Simulation summary

- purple plague (AuAl₂), biaxial ε∥ = +2%, (111) plane: BEEF-vdW average volume per atom 19 Å³ per atom; vs experiment: unstrained AuAl2 (Fm-3m): volume = 18.00 Å³/atom (diffraction)